PBEsol gives Co6MnMo (space group Amm2, orthorhombic) (remark: doubtful: the cells may be in different spin or electronic states, so their differences needn't come from the stated change) a DOS within ~0.4 eV of EF of 1.208 states/eV per atom.

PBEsol predicts that AgYMg (space group P-62m, hexagonal) has a formation enthalpy of -0.3 eV atom⁻¹.

HSE12s predicts that a thin (001)-oriented layer of AgPd6Fe2 (thickness ≈ 8 Å, indices referred to the ordered cell, Mn substituted for the outermost Fe) has a theoretical band gap of 0.0 eV.

r2SCAN gives Cr2Rh3Zn (space group P4/mmm) a softest optical mode frequency at q = 0 (negative if unstable) of 118.9 cm-1.

DD-PBE0 predicts that Cs2OsO2F4 (space group I4/mmm) has a theoretical HOMO-LUMO gap of 5.691 eV.

r²SCAN+D3(BJ) gives Sn substituting for C in Si4CGe3 (space group Pmm2) (1 in 4) (remark: doubtful: it includes the strain energy of another functional's geometry) an energy of substitution of -0.5 eV.

r2SCAN gives a neutral Ag-on-Al antisite in BaAg2AlSe4 (space group I222) (32-atom cell) a DOS within ~0.4 eV of EF of 0.402 states/eV per atom.

LAK predicts that the (001) surface of wolframite-type MgWO4 (space group P2/c) (9.9 Å film) has a theoretical minimum direct band gap of 3.767 eV. As measured, bulk MgWO4 (wolframite, monoclinic, P2/c) has a band gap of 4.06 eV.

LDA predicts that Y3LaAs4 (space group Cmmm, orthorhombic) has a DOS within ~0.4 eV of EF of 0.125 states/eV per atom.

HSE06 predicts that the point defect Cl_S (site 7 of 7) in Zn6MgS7 (space group R3m, rhombohedral) (1 out of 21) has a theoretical largest eigenvalue gap in the neighborhood of the Fermi level of 2.916 eV and a theoretical HOMO-LUMO gap of 0.000 eV.

HSEsol predicts that the (101) facet of Sc2Sr2BaO6 (space group I4/mmm, tetragonal) (t_film = 8.0 Å) has an ionization energy of 5.3 eV.

r²SCAN+SOC gives the point defect Zn_Sn in Ti4C2GeSn (space group P-6m2, hexagonal) (1 out of 4) an energy of substitution of -0.1 eV.

PET-MAD-S 1.6 (machine-learned potential) gives the point defect V_Sb[0] (next to 1 Ga and 3 In) in GaIn5Sb6 (space group P2, monoclinic) (24-atom supercell, elemental reference states) an E_f of 2.4 eV.

MS0 gives the point defect V_Ta[0] in WNb2TaS8 (space group P-6m2, hexagonal) (48-atom supercell, elemental reference states) (remark: doubtful: it includes the strain energy of another functional's geometry) an E_f of 5.6 eV.

PBEsol gives Au2K4PSb (space group Amm2, orthorhombic) an average volume per atom of 30 Å^3/atom.

LAK predicts that a neutral O vacancy (site 5 of 6) in Al4GeSiO10 (space group Amm2) (48-atom cell) has a theoretical largest eigenvalue gap in the neighborhood of the Fermi level of 4.800 eV and a theoretical HOMO-LUMO gap of 4.800 eV.